DFT results

Task: estimate the revPBE result for N substituting for O in ZrO2 [Ccce] (under -3.6% of biaxial strain in the (110) plane, 25% N).
Answer: total magnetic moment per cell 0.976 μB and largest local spin magnetic moment μ$_{spin}$ 0.489 μB

Task: estimate the PW91 result for a (11-20)-oriented Pb3SSeTe surface [P3m1] (10.9 Å slab).
Answer: CBM depth below vacuum 3.96 eV

Task: estimate the PET-MAD-S 1.6 (machine-learned potential) result for the (11$\bar{2}$0) Si$_{2}$CGe surface [P3m1, no. 156] (thickness t = 3.5 Å).
Answer: surface energy σ 0.45 J m⁻²

Task: estimate the revPBE+D3(BJ) result for a sheet of tetragonal BiOI [P4/nmm] (2 layers).
Answer: CBM depth below vacuum 4.90 eV

Q: What does DFT (PBEsol) give for Pd$_{2}$BaPAs [P4mm, no. 99]?
A: The V/N is 20.6 A^3/atom.

Q: What does PET-MAD-S 1.6 (machine-learned potential) give for ordered In$_{0.4}$Ga$_{0.4}$Al$_{0.2}$As [R3m, no. 160]?
A: The V/N is 25.1 A^3/atom.

Q: What does optB88-vdW give for Lu$_{Al}^{0}$ (12-fold site) in Al$_{6}$ThLu [P$\bar{6}$m2, no. 187] (supercell size: 24 atoms)?
A: The density of states within about 0.4 eV of the Fermi energy is 0.434 states/eV per atom.

Q: What does DFT (PBE) give for P$_{S}$ (next to 3 Sb) in SbNbS$_{4}$ [P$\bar{6}$m2, no. 187] (1-in-16 replacement) (remark: doubtful: it includes the strain energy of another functional's geometry)?
A: The energy of substitution is 0.58 eV.

Task: estimate the DFT (PBE) result for the (001) NiCoGeSi surface [P2$_{1}$, no. 4] (thickness t = 9.0 Å).
Answer: vacuum work function 4.60 eV

Q: What does DFT (PBEsol) give for P substituting for Te (next to 1 Cu and 3 Ga) in CuGaTe2 [R3m] (12.5% P) (remark: doubtful: the average over energy may be far from the value at the Fermi level itself, and can even change the other way)?
A: The density of states within about 0.4 eV of the Fermi energy is 0.191 states/eV per atom.

Task: estimate the DFT-LDA result for Ni$_{2}$TiSrSb$_{2}$ [R3m, no. 160].
Answer: density of states within about 0.2 eV of the Fermi energy 0.315 states/eV per atom

As measured, WS2 (R3m) has an ionisation energy of 5.74 eV (film, 1 layer).
Task: estimate the DFT-LDA result for an isolated sheet of WS$_{2}$ (tungsten disulfide) [P6$_{3}$/mmc, no. 194] (5L).
Answer: ionisation energy 5.28 eV

Q: What does PET-OMAD-S (machine-learned potential) give for ordered In$_{0.4}$Ga$_{0.6}$P$_{0.2}$As$_{0.8}$ [R3m, no. 160]?
A: The lowest q = 0 optical phonon frequency ν$_{opt}$ (minus sign if imaginary) is 34.10 cm-1.

Q: What does DFT-LDA give for Ga$_{4}$In$_{2}$PSb$_{5}$ [Pm, no. 6]?
A: The density of states within about 0.4 eV of the Fermi energy is 0.095 states/eV per atom.

Q: What does vdW-DF-cx give for ordered Sn$_{0.1}$Ge$_{0.1}$Si$_{0.8}$C [Pm, no. 6]?
A: The conduction-band effective mass is 0.33 m₀.

Task: estimate the PET-OMat-S (machine-learned potential) result for the (11$\bar{2}$0) ordered Mg$_{2}$Si$_{0.5}$Ge$_{0.5}$ surface [R$\bar{3}$m, no. 166] (thickness t = 6.7 Å).
Answer: surface energy σ 0.79 J m⁻²

Task: estimate the MACE-MPA-0 (machine-learned potential) result for the (110) tetragonal chromium monoboride surface (thickness t = 6.1 Å).
Answer: surface energy σ 3.03 J m⁻²

Q: What does DFT-LDA give for ordered Co$_{2}$Hf$_{0.5}$Zr$_{0.5}$Si$_{1.5}$Ge$_{0.5}$ [Amm2, no. 38]?
A: The V/N is 13.1 A^3/atom.

In the lab, FeB (Pnma) shows an ordered moment of 1.1 μB (for Fe, 4 K, magnetisation).
Task: estimate the BLYP result for beta-FeB [Pnma].
Answer: density of states within about 0.2 eV of the Fermi energy 0.811 states/eV per atom, spin polarization near the Fermi level -65.27 % and largest local spin magnetic moment μ$_{spin}$ 1.258 μB

Q: What does revPBE give for F$_{O}$ (next to 2 Sb) in TaSbO$_{5}$ [Pm, no. 6] (1-in-20 replacement)?
A: The theoretical widest band gap in the vicinity of the Fermi level is 0.862 eV and the theoretical gap between the highest occupied and lowest unoccupied levels is 0.000 eV.

Q: What does PBEsol+D3(BJ) give for Mg$_{Si}^{0}$ in CaMgSi (calcium magnesium silicide) [Pnma, no. 62] (24-atom cell, μ$_{i}$ = μ$_{i}$(pure element)) (remark: doubtful: it includes the strain energy of another functional's geometry)?
A: The E$_{form}$ is 2.19 eV.

Q: What does DFT (PBEsol) give for an isolated sheet of C (carbon)?
A: The lattice parameter a is 2.459 Å and the vertical distance between the top and bottom atoms is 0.000 Å.

Task: estimate the DFT (PBE) result for the (100) Mo$_{2}$Nb surface [Fmmm, no. 69] (thickness t = 4.8 Å).
Answer: density of states within about 0.2 eV of the Fermi energy 1.343 states/eV per atom

Task: estimate the HSE06@PBE result for an isolated sheet of Ga$_{5}$InS$_{6}$ (remark: doubtful).
Answer: ionisation energy 6.85 eV